Calculated properties

Compound  Space group  Case  lab value  Method  Remark  Result
CsCl-type CsBr  Pm-3m  +1.2% biaxial strain in the (110) plane  unstrained CsBr (Pm-3m): electronic permittivity 2.78 (square of refractive index)  DFT (PBEsol)  -  lowest zone-center optical phonon frequency (negative if imaginary) 61.63 cm^-1; average electronic part of the relative permittivity 3.149
AlSc$_{2}$YN$_{4}$  P1, No. 1  P1 order with 50% unlike pairs  -  SCAN  doubtful: it includes the strain energy of another functional's geometry  energy per atom referenced to the Cm-ordered phase with 54% unlike pairs 14.18 meV per atom
Bi$_{2}$Cd$_{2}$O$_{7}$  Fd$\bar{3}$m, No. 227  -  -  MACE-MPA-0 (machine-learned potential)  -  isotropic aggregate V$_{P}$ 4.698 km s⁻¹; transverse sound velocity v$_{t}$ of the polycrystalline aggregate 2.592 km s⁻¹; θ$_{D}$^el 352.4 K
Pt$_{2}$SrPbO$_{6}$  P$\bar{6}$m2, No. 187  on the lattice of BaSrPt2O6  -  HSE06@PBE  -  computed E$_{g}$^dir 2.843 eV
CdRbBr$_{3}$  Pm$\bar{3}$m, No. 221  -  -  DFT (LDA)  -  average volume per atom 32 A^3/atom
TaAs  I4$_{1}$md, No. 109  -  -  DFT (r2SCAN)  -  C44 94.54 GPa; isotropic Poisson ratio (VRH) 0.273; isotropic aggregate V$_{P}$ 5.123 km s⁻¹; transverse sound velocity v$_{t}$ of the polycrystalline aggregate 2.863 km s⁻¹; θ$_{D}$^el 366.0 K
NbW2O8  Cmmm  -  -  CHGNet 0.3.0 (machine-learned potential)  -  bulk modulus K 241 GPa
InPdLi$_{2}$  F$\bar{4}$3m, No. 216  -  -  DFT (PBE)  -  lowest zone-center optical phonon frequency (negative if imaginary) 132.9 cm^-1
Sn$_{5}$Si$_{6}$  C2/c, No. 15  at 6 GPa  -  DFT (r2SCAN)  -  computed band gap 0.0 eV
ZrPb$_{3}$O$_{5}$  I4/mcm, No. 140  -  -  DFT (PBEsol)  -  ΔE$_{f}$ -1.7 eV atom⁻¹
SnGe6Pb  P3m1  +1.5% biaxial strain in the (0001) plane  -  vdW-DF-cx  -  density of electronic states g(E) within roughly 0.2 eV on either side of the Fermi level 0.082 states/eV per atom
InV$_{4}$Dy$_{7}$Ge$_{12}$  P4/m, No. 83  -  -  DFT (PBE)  -  lattice constant a 10.82 Å; c lattice constant 4.204 Å
TiMoCSi  R3m  -  -  DFT (PBEsol)  -  density of electronic states g(E) within roughly 0.2 eV on either side of the Fermi level 0.779 states/eV per atom; avg. Fermi velocity v$_{F}$ 3.569 10⁵ m/s
Fe$_{12}$BaB$_{6}$  R$\bar{3}$m, No. 166  -  -  DFT (PBE)  -  net magnetic moment μ 1.1 μB per atom
Li$_{3}$NaH$_{4}$  Pmmm, No. 47  +0.75% biaxial strain in the (100) plane  -  HSE06@PBE  -  computed band gap 4.3 eV
MoTaS$_{2}$Se$_{2}$  P3m1, No. 156  at 1.5 GPa  -  DFT (LDA)  -  density of electronic states g(E) within roughly 0.2 eV on either side of the Fermi level 0.433 states/eV per atom
B1 BaO  -  -  smallest direct gap 3.98 eV (NaCl type, single crystal, 2 K, direct gap at X point)  HSEsol  -  computed E$_{g}$^dir 3.230 eV
cubic InP  F$\bar{4}$3m, No. 216  -  electron mass 0.077 m_e (at Γ)  DFT (PBE)  -  electron effective mass m* 0.05 m₀
Ba3B2As4  P212121  -  -  DFT (PBEsol)  -  electron effective mass m* 0.58 m₀
LiNbO3  C2/m  -  LiNbO3 (R3c): density 4.64 g/cm³ (298 K)  DFT (PBEsol)  -  lattice constant a 5.022 Å; b 9.616 Å; c lattice constant 5.037 Å; density 4.127 g/cm3; average nearest-neighbor distance ⟨d$_{NN}$⟩ 1.969 Å; angle β between the conventional lattice vectors a and c 102.0 °
Hg$_{2}$Cd$_{4}$SSe$_{5}$  P3m1, No. 156  +0.8% biaxial strain in the (11-20) plane  -  DFT (PBE)  -  average volume per atom 30 A^3/atom
Sr2GaSbO6  P4/mmm  -  -  MACE-MPA-0 (machine-learned potential)  -  bulk modulus K 138 GPa
V$_{6}$CN$_{5}$  P2/m, No. 10  +2% biaxial strain in the (001) plane  -  DFT (r2SCAN)  -  computed band gap 0.0 eV
CsCl-type HgLi  Pm$\bar{3}$m, No. 221  -  -  rVV10  -  density of electronic states g(E) within roughly 0.2 eV on either side of the Fermi level 0.322 states/eV per atom; avg. Fermi velocity v$_{F}$ 11.38 10⁵ m/s
cubic ZrC  -  -  C44 159 GPa (rock salt, single crystal)  DFT (PBEsol)  -  C44 155.6 GPa
AlGa$_{2}$InSe$_{6}$  R3, No. 146  -1% uniaxial strain along [0001]  -  PET-MAD-S 1.6 (machine-learned potential)  -  E$_{strained}$ − E$_{unstrained}$ 0.702 meV per atom; uniaxial tensile stress (negative in compression) -0.980 GPa
NbNi  R-3m  -  -  DFT (PBE)  -  density of electronic states g(E) within roughly 0.2 eV on either side of the Fermi level 1.015 states/eV per atom; avg. Fermi velocity v$_{F}$ 4.334 10⁵ m/s
HfSnTe4  -  nanosheet  -  DFT (PBEsol)  -  average nearest-neighbor distance ⟨d$_{NN}$⟩ 2.873 Å; height difference Δz between the highest and lowest atoms 3.536 Å; lattice constant a 3.908 Å; b 7.121 Å; average nearest-neighbor distance at the 3-coordinate Te site 2.912 Å
ReBiO4  Cmcm  -  -  DFT (LDA)  -  distance from Re to its farthest first-shell neighbor 2.013 Å
Al$_{2}$Sc$_{2}$YN$_{5}$  R3m, No. 160  -3% biaxial strain in the (0001) plane, other dimensions held  -  PET-MAD-S 1.6+D3(BJ) (machine-learned potential)  -  E$_{strained}$ − E$_{unstrained}$ 34.81 meV per atom; half-trace of the in-plane stress tensor (compression negative) -18.83 GPa
NbTaLu$_{2}$O$_{8}$  Immm, No. 71  +2.4% uniaxial strain along [001], other dimensions held  -  DFT (PBEsol)  -  computed E$_{g}$^dir 2.400 eV
HfSi  Cmmm, No. 65  -  HfSi (Pnma): volume 16.97 Å³/atom (diffraction)  DFT (PBEsol)  -  average volume per atom 17 A^3/atom